At the rev-vdW-DF2 level, VPt2S6 (P-3m1) (at 4 GPa) shows a computed band-gap energy of 0.00 eV. At the PET-OMat-S+D3(BJ) (machine-learned potential) level, C8H6F3NO (P-1) (at 4.5 GPa) shows an average volume per atom of 8.1 Å³ per atom. In experiments on C8H6F3NO (P-1) at ambient pressure, the volume is 10.30 Å³/atom (150 K, diffraction). At the r2SCAN meta-GGA level, orthorhombic C3 Ge10 Pb1 (No. 44) shows a crystal density of 5.846 g cm⁻³, a nearest-neighbor distance averaged over all atoms of 2.253 Å, a cell length a of 3.411 Å, a lattice parameter b of 3.623 Å, a cell length c of 44.57 Å and a ⟨d⟩ from the Pb site to its 4 NNs of 3.135 Å. At the DFT (PBEsol) level, rhombohedral Ga1 La2 Te1 (No. 166) shows a density of electronic states g(E) within roughly 0.2 eV on either side of the Fermi level of 0.678 states/eV per atom, a Fermi velocity averaged over the Fermi surface of 3.378 10⁵ m/s, a G_VRH of 21.71 GPa, a Young's modulus (Voigt–Reuss–Hill average) of 57.55 GPa, an energy difference ΔE with respect to the Cmcm phase of 85.59 meV/atom and a Poisson's ratio νH in the Hill approximation of 0.326. According to r2SCAN meta-GGA, ZnGaAsS (R3m) has an average volume per atom of 21.3 Å³ per atom. According to r2SCAN meta-GGA, tetragonal Lu1 N2 O1 Ta1 (No. 99) (at 10 GPa) has a hole effective mass (harmonic mean over directions) of 0.473 m₀, a G_VRH of 49.86 GPa, a Young's modulus (Voigt–Reuss–Hill average) of 137.4 GPa, a C11 of 337.3 GPa and a C12 of 148.8 GPa. According to optB86b-vdW, CdSn4Se5 (I4/m) (at 3 GPa) has a computed band-gap energy of 0.00 eV. According to HSE06 hybrid DFT, FrCsNaSb (P-3m1) has a crystal density of 4.339 g cm⁻³, a nearest-neighbor distance averaged over all atoms of 3.637 Å, a cell length a of 5.784 Å, a cell length c of 13.23 Å and a ⟨d⟩ from the Cs site to its 11 NNs of 4.014 Å. According to PBEsol+DMFT, LaFeO3 (Imma) (+1.6% biaxial strain in the (001) plane) has a highest long-lived on-site d-electron moment in the paramagnetic (PM) phase of 4.654 μB and a largest unscreened (instantaneous) d-shell local moment of 4.685 μB. At the DFT (PBEsol) level, Cd5HgS3TeSe2 (Cm) (-1.6% biaxial strain in the (001) plane) shows an average volume per atom of 27.1 Å³ per atom. According to PBEsol+DMFT, tetragonal Co4 In1 Pt5 (No. 123) has a highest long-lived on-site d-electron moment in the paramagnetic (PM) phase of 1.481 μB, a largest unscreened (instantaneous) d-shell local moment of 1.861 μB and a mass enhancement m*/m of 3.478. At the r2SCAN meta-GGA level, tetragonal Ge1 Si3 Sr2 Zn4 (No. 115) (biaxially strained by +2% in the (001) plane, cell otherwise fixed) shows a computed band-gap energy of 0.00 eV. At the r2SCAN meta-GGA level, monoclinic Al1 As5 Ga6 N2 (No. 8) (-1.2% strain applied along the [010] axis) shows an average volume per atom of 18.8 Å³ per atom. At the rMS-RPBEl level, AgNiS2 (P63/mmc) shows an average volume per atom of 17.7 Å³ per atom. At the mTASK level, VReSe3Te (Pm) (-3% biaxial strain in the (001) plane) shows a density of electronic states g(E) within roughly 0.2 eV on either side of the Fermi level of 0.219 states/eV per atom. At the PET-OMat-S (machine-learned potential) level, BaNiIrSi2 (I-4m2) shows a G_VRH of 35.64 GPa, a Young's modulus (Voigt–Reuss–Hill average) of 88.55 GPa, a C11 of 126.6 GPa, a C12 of 21.22 GPa, a C13 of 40.86 GPa and a C33 of 68.64 GPa. At the rMS-RPBEl level, C49 HfGe₂ (+3% strain applied along the [100] axis) shows a density of electronic states g(E) within roughly 0.2 eV on either side of the Fermi level of 0.276 states/eV per atom. At the DFT (PBEsol) level, tetragonal Cd1 Hg1 S8 Si2 Tl4 (No. 111) (remark: without LO-TO splitting) shows a highest phonon wavenumber at q = 0 (without LO–TO splitting) of 485 1/cm. According to r2SCAN+SOC, monoclinic As4 Ca3 In2 (No. 12) has an effective mass of electrons of 0.27 m₀. At the AM05 level, trigonal Cr2 N4 Nb1 W1 (No. 156) (biaxially strained by +1.6% in the (0001) plane, cell otherwise fixed) shows a density of electronic states g(E) within roughly 0.2 eV on either side of the Fermi level of 0.425 states/eV per atom. At the PBEsol+SOC level, rhombohedral Ba2 La1 O6 Ru1 (No. 148) (-0.8% strain applied along the [11̄00] axis) shows a net magnetization of 0.30 μB per atom. According to PBEsol+D3, rhombohedral Cl1 F6 Na1 (No. 148) has a ΔHf of -1.30 eV atom⁻¹. According to r2SCANh, tetragonal Hf2 O8 Ti1 Zr1 (No. 111) ((001) in-plane biaxial strain of +1%) has a computed direct gap Eg,dir of 4.829 eV. According to r2SCAN+D3(BJ), monoclinic C₆H₂F₄O₂ (No. 14) ((010) in-plane biaxial strain of +2%) has an average volume per atom of 10.5 Å³ per atom.